Simulation summary

compound  space group  theory  formation energy from the elements [eV per atom]  measured
minium (Pb3O4)  -  r²SCAN+rVV10, corrected for spin-orbit coupling  -1.09  formation enthalpy -718.6 kJ/mol (298 K, Kubaschewski thermochemical tables)
monoclinic Tl2Te  C2/c, No. 15  AM05  -0.26  formation enthalpy -19.2 kcal/mol, or -0.278 eV/atom (298 K)
PrScO3  Pnma  r2SCAN  -3.79  -
tetragonal Au2Tm  I4/mmm, No. 139  SCAN  -1.09  -
rock-salt ScN  Fm-3m  PBEsol  -2.09  formation enthalpy -75 kcal/mol (298 K)
stannite SnCdCu2Se4  I-42m, No. 121  rev-vdW-DF2  -0.34  -
monoclinic Ta2K3AsSe11  Cc, No. 9  AM05  -0.72  -
orthorhombic Nb6K4O17  Pna21, No. 33  HSE06+D3  -2.64  -
monoclinic Pr2Te4O11  C2/c, No. 15  optB88-vdW  -1.99  -
cubic AlHfAu2  Fm-3m, No. 225  PBEsol  -0.54  -
orthorhombic ZnGd2BaO5  Pnma, No. 62  r²SCAN+D3  -3.14  -
vacancy-ordered layered perovskite Bi2Cs3Br9  -  revPBE+D3  -1.29  -
PdIn  Pm-3m  rVV10  -0.45  formation enthalpy -122.8 kJ/mol, or -0.6364 eV/atom (powder, 320 K, liquid-tin solution calorimetry)
C49 ZrSi2  -  PET-OMATPES (a learned potential that was trained on r²SCAN), at its own relaxed structure and not DFT's  -0.67  formation enthalpy -159 kJ/mol (C49, 298 K)
tetragonal TlSe  -  LAK  -0.34  formation enthalpy -61.1 kJ/mol (tetragonal, 298 K)
B2 TiNi  Pm-3m  AM05  -0.35  formation enthalpy -67 kJ/mol (B2)